First-principles data

Formula; Space group; Theory; Result; experimental value
WC-type tantalum monocarbide; -; DFT-r2SCAN; "largest atomic moment 0.26 μB; magnetisation 0.33 T; size of the spin polarisation at Fermi level 10 %; lead of parallel spins over the best other order 31.7 meV per magnetic atom"; -
tetragonal SrMn2SiP; #123; DFT-r2SCAN; formation energy -0.70 eV per atom; -
Fe2SiN3; Cmc21; DFT-r2SCAN; magnetic moment 0.00 μB per atom; -
tetragonal intermetallic CoNi3Zn2Al2; #123; DFT-r2SCAN; "density 7.55 g/cm³; energy above competing phases 10 meV/atom; cohesive energy 4.02 eV/atom; states at Fermi level 0.47 per eV per atom"; -
tetragonal NaAlS2 (sodium aluminum sulfide); #122; HSEsol; magnetic moment 0.00 μB per atom; -
double perovskite strontium copper tungstate; -; DFT-PBE; "density 6.73 g/cm³; energy above competing phases 57 meV/atom; cohesive energy 5.63 eV/atom"; -
orthorhombic CuHgSeI; #19; HSE06+D3; formation energy -0.28 eV per atom; -
RbCu2VS4; Ama2; r2SCAN+rVV10; formation energy -0.98 eV per atom; -
SiS2-type beryllium chloride; -; r2SCAN0; calculated band gap 9.02 eV; -
tetragonal intermetallic La2MgCo6; #141; DFT-PBE; "density 7.76 g/cm³; energy above competing phases 47 meV/atom; cohesive energy 4.48 eV/atom; states at Fermi level 1.07 per eV per atom"; -
C15 HfW2; #227; DFT-r2SCAN; volume 18.2 Å³ per atom; volume = 18.08 Å³/atom (diffraction)
NaAgSnTe2; P4/nmm; HSEsol; "calculated least direct gap 0.84 eV; density 6.09 g/cm³; energy above competing phases 17 meV/atom"; -